Crystal & Symmetry & System & Theory & Remark & Result & expt. \\
\hline
chalcopyrite ZnSnP2 & I-42d & - & DFT (PBE) & - & harmonic mean of the directional hole effective masses 0.133 m₀; Hill shear modulus 38.97 GPa; Hill-averaged Young's modulus 97.40 GPa; single-crystal elastic constant C11 99.17 GPa; single-crystal elastic constant C12 47.36 GPa & - \\
GaInPSb & R3m & +6.75% [0001]/[1-100] shear strain & DFT (PBE) & - & DOS within ~0.2 eV of E$_{F}$ 0.162 states/eV per atom; average Fermi velocity 3.602 10⁵ m/s; total energy per atom referenced to zero strain 8.653 meV per atom; shear stress 1.418 GPa & - \\
O$_{2}$Sc$_{2}$Te & I4/mmm & - & DFT (PBE) & - & V/N 16 Å³ per atom & - \\
AlBN2 & P3m1 & -3.6% biaxial strain in the (0001) plane & GW (G₀W₀@PBE) & - & calculated E$_{g}$ (direct) 6.541 eV & - \\
PbV$_{3}$Ge$_{4}$ (lead vanadium germanide) & Amm2 & - & DFT (PBE) & - & DOS within ~0.2 eV of E$_{F}$ 0.791 states/eV per atom; near-E$_{F}$ spin polarization 16.18 %; highest spin moment of any atom 1.296 Bohr magnetons & - \\
Li$_{18}$Sn$_{5}$Si$_{3}$ (lithium tin silicide) & P3m1 & fixed Li$_{18}$Si$_{3}$Ge$_{5}$ cell & DFT (r2SCAN) & - & DOS within ~0.4 eV of E$_{F}$ 0.188 states/eV per atom & - \\
Mg$_{2}$CuZnO$_{4}$ (magnesium copper zinc oxide) & P4/mmm & fixed Mg$_{2}$CdZnO$_{4}$ cell & DFT-LDA & - & DOS within ~0.2 eV of E$_{F}$ 0.200 states/eV per atom; highest spin moment of any atom 0.000 Bohr magnetons & - \\
Cd$_{3}$SeTe$_{2}$ & P6$_{3}$mc & - & DFT (PBEsol) & - & ρ 5.832 g/cm^3; average nearest-neighbor distance ⟨d$_{NN}$⟩ 2.715 angstrom; lattice parameter along the a axis 4.480 angstrom; unit-cell parameter c 22.00 angstrom & - \\
Ge2Sb2Te5 & Cm & +1% biaxial strain in the (001) plane & DFT (PBE) & - & lattice parameter along the a axis 13.81 angstrom; unit-cell edge length b 6.179 angstrom; unit-cell parameter c 9.699 angstrom; ρ 5.791 g/cm^3; average nearest-neighbor distance ⟨d$_{NN}$⟩ 2.850 angstrom; min. Sb–1NN distance 2.890 angstrom & unstrained Ge2Sb2Te5 (trigonal, P-3m1): density 6.35 g/cm³ (single crystal, X-ray density) \\
lead(II) oxide & - & freestanding sheet & hybrid DFT (HSE06) & - & ionisation energy 5.2 eV & - \\
Cd3In & Pm-3m & - & DFT (PBEsol) & - & V/N 22 Å³ per atom & - \\
InAlO$_{3}$ (indium aluminum oxide) & R3c & - & AM05 & - & harmonic mean of the directional hole effective masses 2.776 m₀ & - \\
Li2Sb & P4/nmm & - & PET-OMat-S (machine-learned potential) & - & V/N 20 Å³ per atom & Li2Sb (P-62c): volume 19.83 Å³/atom (diffraction) \\
CNNbW & Cm & - & DFT-LDA & - & lattice parameter along the a axis 7.566 angstrom; unit-cell edge length b 2.903 angstrom; unit-cell parameter c 5.034 angstrom; ρ 12.17 g/cm^3; average nearest-neighbor distance ⟨d$_{NN}$⟩ 2.161 angstrom & - \\
cubic CaRuO3 & Pm-3m & - & DFT (PBEsol) & - & DOS within ~0.2 eV of E$_{F}$ 0.554 states/eV per atom; near-E$_{F}$ spin polarization 8.79 % & - \\
TiW$_{2}$B$_{6}$ (titanium tungsten boride) & R-3m & - & SevenNet-l3i5 (machine-learned potential) & - & V/N 9 Å³ per atom & - \\
AlTaCl$_{8}$ (aluminum tantalum chloride) & P2 & - & LAK & doubtful & harmonic mean of the directional hole effective masses 4.849 m₀ & - \\
Sc2SeTe2 & R3m & - & PBE+D3(BJ) & - & calculated VBM–CBM gap 0.4 eV & - \\
ZrTaVSi6 & P2 & +1.5% uniaxial strain along [010] & DFT (r2SCAN) & - & calculated VBM–CBM gap 0.0 eV & - \\
MgZnO2 & P3m1 & +1.6% uniaxial strain along [0001] & DFT-LDA & - & V/N 12 Å³ per atom & - \\
nickel selenide & Fm-3m & - & PET-OMAD-S (machine-learned potential) & - & bulk modulus B$_{0}$ 129 GPa & - \\
BiSb$_{3}$Te$_{6}$ & - & freestanding sheet, +1% equibiaxial in-plane strain & HSE06@PBE & doubtful: the k-points may have missed a band edge, or a crossing of bands & calculated VBM–CBM gap 1.1 eV & - \\
PbMgSSe & Pmm2 & - & PET-OMat-S (machine-learned potential) & - & V/N 27 Å³ per atom & - \\
cubic germanium selenide & - & - & PET-MAD-S 1.6 (machine-learned potential) & - & isotropic aggregate V$_{P}$ 4.376 km/s; isotropic aggregate V$_{S}$ 2.573 km/s; Debye temperature (elastic) 301.1 K & - \\